How well do first-principles methods describe RbSmSe2 (R-3m)?

### Lattice constant a
| source | value | notes |
|---|---|---|
| DFT (PBEsol) | 4.3 Å | calculated |
| expt. | 4.28 Å | 153 K, diffraction |

### Volume
| source | value | notes |
|---|---|---|
| r2SCAN+rVV10 | 31.31 Å³/atom | calculated |
| r2SCAN meta-GGA | 32.58 Å³/atom | calculated |
| DFT (PBEsol) | 31.18 Å³/atom | calculated |
| SevenNet-0 (machine-learned potential) | 32.65 Å³/atom | calculated |
| DFT (PBE) | 32.41 Å³/atom | calculated |
| expt. | 31.26 Å³/atom | 153 K, diffraction |

### Lattice constant c
| source | value | notes |
|---|---|---|
| DFT (PBEsol) | 23.37 Å | calculated |
| expt. | 23.647 Å | 153 K, X-ray diffraction |